## A7 antimony, -1.5% isotropic strain within the (101̄0) plane
r2SCAN results
mean atomic volume: 31.0 Å3/atom
experimental value: unstrained Sb (R-3m): volume = 30.14 Å³/atom (diffraction)

## Hf₃Fe₂Ni (No. 123), +1% uniaxial strain parallel to [100]
PBEsol results
lowest Γ-point phonon frequency excluding acoustic modes (imaginary reported as negative): 61.54 cm-1

## Nb₅Mo (No. 65), -2.4% uniaxial strain parallel to [010]
r2SCAN+SOC results
N(E) within ~0.2 eV of EF: 1.200 states/eV per atom

## Pt₅S₃Se₅Te₂ (No. 156), -3% isotropic strain within the (0001) plane
rVV10 results
N(E) within ~0.4 eV of EF: 0.308 states/eV per atom
strain energy per atom: 18.96 meV/atom
average of the two in-plane principal stresses (tension taken as positive): -4.625 GPa

## KNaTl2Si2 (P4mm)
PET-OMat-S (machine-learned potential) results
bulk modulus B0: 23 GPa

## YTiZr (P3m1)
PBEsol results
remark: without LO-TO splitting
highest phonon wavenumber at q = 0 (without LO–TO splitting): 200 cm-1

## Ta2Si3C5 (P3m1)
OFR2 results
mean atomic volume: 11.9 Å3/atom

## CuAlS2 (P-4m2)
HSE06 results
computed Eg: 2.81 eV
experimental value: CuAlS2 (chalcopyrite, I-42d): band gap = 3.49 eV (direct)

## Ca₄TeSIBr (No. 10)
PBEsol results
mean atomic volume: 27.8 Å3/atom

## Al₃PAs₂ (No. 156)
PBEsol results
electron band mass: 0.38 mₑ

## MgPtPd2 (P4/mmm), -1% biaxial strain in the (001) plane
PET-OMat-S (machine-learned potential) results
lowest Γ-point phonon frequency excluding acoustic modes (imaginary reported as negative): 119.2 cm-1

## GaAl₅N₃P₃ (No. 156)
rMGGAC results
remark: doubtful: the gap is so narrow that the bands may be inverted
hole effective mass (harmonic mean over directions): 0.375 mₑ

## Co₈N (No. 225), sheared by +4.5% between the [001] and [110] axes
r2SCAN results
average distance from each atom to its closest neighbor: 2.014 Å
shortest bond length from Co to its first coordination sphere: 1.878 Å
distance from Co to its farthest first-shell neighbor: 2.591 Å

## LiK2AlCl6 (Fm-3m)
rSCAN results
mean atomic volume: 23.0 Å3/atom

## Mg2RuGa3 (R-3m), -1% biaxial strain in the (0001) plane
SevenNet-l3i5 (machine-learned potential) results
strain energy per atom: 1.261 meV/atom
average of the two in-plane principal stresses (tension taken as positive): -1.214 GPa

## B5N3PAs (Imm2), +3% biaxial strain in the (100) plane
B3PW91 results
computed Eg: 1.58 eV

## InGaO₃ (No. 36)
LDA results
mean atomic volume: 11.9 Å3/atom
experimental value: InGaO3 (P63/mmc): volume = 11.42 Å³/atom (diffraction)

## Ta₄Ti₂C₃ (No. 156)
r2SCAN+SOC results
mean atomic volume: 13.5 Å3/atom

## TiVGe (No. 129)
PET-MAD-S 1.6 (machine-learned potential) results
second-order elastic constant C11: 155.6 GPa
second-order elastic constant C12: 177.4 GPa
second-order elastic constant C13: 75.64 GPa
second-order elastic constant C33: 288.3 GPa
second-order elastic constant C44: 71.13 GPa

## Sr₂TeI₂ (No. 164)
vdW-DF-cx results
computed Eg: 2.97 eV

## CsRb₂Au₃Br₆ (No. 12), in the CsK₂Au₃Br₆ lattice
MS-B86bl results
computed Eg: 3.70 eV

## PbSi4C5 (P3m1)
r2SCAN results
formation enthalpy: 0.17 eV atom⁻¹

## Na4SeS (P4/mmm)
r2SCAN results
computed Eg: 2.88 eV

## ordered Ge₀.₃₇₅Si₀.₆₂₅ (No. 160), +1.6% uniaxial strain parallel to [0001]
Tersoff (force field) results
strain energy per atom: 2.672 meV/atom
uniaxial stress (tension positive): 2.550 GPa